Bi3SbSe6 (Cm) by r2SCAN+rVV10 → G-modulus 20 GPa, elastic modulus (E) 51 GPa
AgZn<sub>2</sub>AlSe<sub>4</sub> (I-4, #82) by r²SCAN → G-modulus 24 GPa, elastic modulus (E) 63 GPa
AgCuZnSnTe<sub>4</sub> (I-4, #82) by r2SCAN+rVV10 → G-modulus 19 GPa, elastic modulus (E) 52 GPa
Sc<sub>3</sub>SiTe<sub>2</sub> (C2/m, #12) by r²SCAN → G-modulus 45 GPa, elastic modulus (E) 111 GPa
ScGe2 (Cmcm) by r2SCAN+rVV10 → G-modulus 63 GPa, elastic modulus (E) 153 GPa
BaAu (Pnma, #62) by r2SCAN+rVV10 → G-modulus 14 GPa, elastic modulus (E) 38 GPa
TaRuSb (F-43m) by r2SCAN+rVV10 → G-modulus 79 GPa, elastic modulus (E) 209 GPa
MgP<sub>2</sub> (P4<sub>1</sub>2<sub>1</sub>2, #92) by r²SCAN → G-modulus 25 GPa, elastic modulus (E) 65 GPa
YWN<sub>3</sub> (C2/c, #15) by r²SCAN → G-modulus 48 GPa, elastic modulus (E) 117 GPa
Dy<sub>3</sub>CoO<sub>6</sub> (Cmc2<sub>1</sub>, #36) by r²SCAN → G-modulus 61 GPa, elastic modulus (E) 160 GPa
Ca<sub>2</sub>Zn<sub>12</sub>Al<sub>5</sub> (R-3m, #166) by LDA → G-modulus 45 GPa, elastic modulus (E) 115 GPa
ScSbTe<sub>3</sub> (R3m, #160) by r2SCAN+rVV10 → G-modulus 21 GPa, elastic modulus (E) 53 GPa
MgPdAl (P63/mmc) by r²SCAN → G-modulus 42 GPa, elastic modulus (E) 112 GPa
MoSi2-type FeAl<sub>2</sub> by r²SCAN → G-modulus 120 GPa, elastic modulus (E) 274 GPa
AgBi3S5 (C2/m) by r2SCAN+rVV10 → G-modulus 20 GPa, elastic modulus (E) 53 GPa
V<sub>3</sub>SiN (Cmcm, #63) by r²SCAN → G-modulus 120 GPa, elastic modulus (E) 308 GPa
β-LiAlO<sub>2</sub> by r²SCAN → G-modulus 63 GPa, elastic modulus (E) 156 GPa
YScSe<sub>2</sub> (R-3m, #166) by r2SCAN+rVV10 → G-modulus 40 GPa, elastic modulus (E) 104 GPa
Dy<sub>2</sub>NiIr (P2<sub>1</sub>/m, #11) by r²SCAN → G-modulus 35 GPa, elastic modulus (E) 93 GPa
AgGeSiP<sub>3</sub> (Cc, #9) by r²SCAN → G-modulus 45 GPa, elastic modulus (E) 114 GPa
Ca<sub>4</sub>N<sub>2</sub>HI (R-3m, #166) by r2SCAN+rVV10 → G-modulus 40 GPa, elastic modulus (E) 97 GPa
Mg<sub>2</sub>HgS<sub>3</sub> (Cmc2<sub>1</sub>, #36) by r²SCAN → G-modulus 19 GPa, elastic modulus (E) 50 GPa
HfZr<sub>3</sub>O (Pm-3m, #221) by r2SCAN+rVV10 → G-modulus 75 GPa, elastic modulus (E) 191 GPa
YNi2Ga5 (Immm) by PBEsol → G-modulus 52 GPa, elastic modulus (E) 134 GPa
MgNiO<sub>2</sub> (P4/mmm, #123) by r²SCAN → G-modulus 122 GPa, elastic modulus (E) 301 GPa
Mg<sub>4</sub>Hg<sub>11</sub>NiS<sub>16</sub> (Fmm2, #42) by r2SCAN+rVV10 → G-modulus 15 GPa, elastic modulus (E) 42 GPa
Hf15NbC8N8 (P1) by r²SCAN → G-modulus 196 GPa, elastic modulus (E) 472 GPa
Zn<sub>7</sub>FeTa<sub>8</sub>O<sub>28</sub> (P1, #1) by r²SCAN → G-modulus 54 GPa, elastic modulus (E) 143 GPa
Sc<sub>2</sub>ZrOs<sub>2</sub>Cd (P4/mmm, #123) by r²SCAN → G-modulus 67 GPa, elastic modulus (E) 170 GPa
magnesioferrite (MgFe<sub>2</sub>O<sub>4</sub>) by r2SCAN+U → G-modulus 74 GPa, elastic modulus (E) 194 GPa [expt.: MgFe2O4 (alloy, Fd-3m): shear modulus = 80.1 GPa (ultrasonics at 300 MPa)]
SrCaMgP<sub>2</sub> (Cmc2<sub>1</sub>, #36) by r2SCAN+rVV10 → G-modulus 34 GPa, elastic modulus (E) 84 GPa
Ca<sub>5</sub>Rh<sub>2</sub> (C2/c, #15) by r²SCAN → G-modulus 18 GPa, elastic modulus (E) 47 GPa